formula & space group & case & theory & result & measured \\
\hline
Sr₆SSe₃Te₂ & C2/m & - & PBE0 & calculated band gap 3.36 eV & - \\
ZnAg₂SiSSe₃ & Cc & - & HSE & calculated band gap 1.41 eV & - \\
Co₃YB₂ & P6/mmm & - & r²SCAN & volume 10.7 Å³/atom & volume = 11.11 Å³/atom (diffraction) \\
SnSiTe₃ & P3̄1m & (0001)-plane biaxial strain: +1.5% & r2SCAN+rVV10 & density of states within about 0.2 eV of the Fermi level 0.409 states/eV per atom; energy relative to the unstrained cell 3.131 meV/atom; mean in-plane stress, positive in tension 1.077 GPa & - \\